Simulation summary

With r²SCAN, we obtain for wurtzite InSb (P63mc) (remark: without LO-TO splitting) a highest optical phonon frequency at Γ of 176 cm^-1. Experiment gives InSb (zincblende, F-43m) a highest zone-centre phonon of 179.6 cm⁻¹ (300 K, polarized micro-Raman). With MACE-MPA-0 (machine-learned potential), we obtain for Cs4BiVCl12 (P-3m1, trigonal) (remark: without LO-TO splitting) a highest optical phonon frequency at Γ of 335 cm^-1. With r²SCAN, we obtain for Cd3Se2Te (P3m1, trigonal) (biaxially strained by +2% in the (0001) plane) (remark: without LO-TO splitting) a highest optical phonon frequency at Γ of 185 cm^-1. With MACE-MPA-0 (machine-learned potential), we obtain for MnCoPt (P3m1, trigonal) (remark: doubtful; without LO-TO splitting) a highest optical phonon frequency at Γ of 221 cm^-1.